Simulation summary

PET-OMat-S (machine-learned potential) run on Rb₄PtAs₂ (R3̄m) finished: single-crystal elastic constant C44 = 4.48 GPa, Poisson's ratio (Hill) = 0.308, longitudinal sound speed in the polycrystalline material = 2.358 km/s, polycrystalline transverse sound velocity = 1.241 km/s, elastic-constant Debye temperature T_D = 119.5 K
SCAN run on TiNiCo₂ (P4/mmm), at p = 2.5 GPa (remark: doubtful) finished: magnetic moment per atom = 0.47 μB/atom
DFT-PBEsol run on CrPt₅ (P4/mmm) finished: volume per atom = 14.4 Å^3/atom
TPSS run on YO₂ (I4₁/amd) finished: N(E) within ~0.2 eV of E_F = 2.147 states/eV per atom
PET-OMat-S (machine-learned potential) run on TaTiSi₄ (P2/c), (100) plane strained biaxially by +0.75% finished: strain energy per atom = 1.722 meV/atom, mean in-plane stress σ_∥ (positive = tensile) = 2.531 GPa
DFT-PBEsol run on Li₂MgCdSb₂ (P4̄m2) (remark: doubtful) finished: average ε_∞ = 11.87, mean long-wavelength refractive index = 3.446
DFT-PBEsol run on Mn6Fe3Co2Ni (Cm), Cm order with 67% unlike pairs finished: volume per atom = 10.1 Å^3/atom
DFT-PBEsol run on Pd₆BiTe₂ (I4mm) finished: heat of formation = -0.31 eV/atom
B1WC run on BaGe2Te3 (P-3m1), on the lattice of BaSn2Te3 finished: theoretical band gap = 1.53 eV
hybrid DFT (HSE06) run on ZnGaF5 (Immm), -1.5% uniaxial strain along [100] (remark: doubtful: two programs disagree under PBEsol) finished: strain energy per atom = 2.065 meV/atom
HSE06+D3 run on CF₄ phase II (remark: doubtful: two programs disagree under rVV10) finished: volume per atom = 13.4 Å^3/atom; vs experiment: volume 13.28 Å³/atom (diffraction)
DFT-PBEsol run on RbMg₄PAs₂ (P4/mmm) (remark: doubtful) finished: average ε_∞ = 7.546, mean long-wavelength refractive index = 2.747
hybrid DFT (HSE06) run on Eu2Zn7Al (P-4m2) finished: largest local magnetic moment (spin contribution) = 6.998 μB
DFT-PBEsol run on Nb₃Ru₅Ni₄ (Pmmm), (100) plane strained biaxially by -1% finished: N(E) within ~0.4 eV of E_F = 0.830 states/eV per atom, strain energy per atom = 3.312 meV/atom, mean in-plane stress σ_∥ (positive = tensile) = -4.077 GPa
DFT-PBEsol run on Sc₅SeS₄ (Immm), ε_[100] = -1.5%, uniaxial finished: volume per atom = 17.5 Å^3/atom
DFT (r2SCAN) run on Cr₃Rh₄ (I4/mmm), (001) plane strained biaxially by +3% (remark: doubtful) finished: strain energy per atom = 27.73 meV/atom